{"compound": "FeSi-type ruthenium monosilicide", "space_group": "#198", "expt.": "band gap 0.26 eV (electrical transport)", "method": "HSE06", "calculated energy gap [eV]": 0.73}
{"compound": "monoclinic InGaSe2", "space_group": "#6", "method": "HSE06@PBE", "calculated energy gap [eV]": 1.09}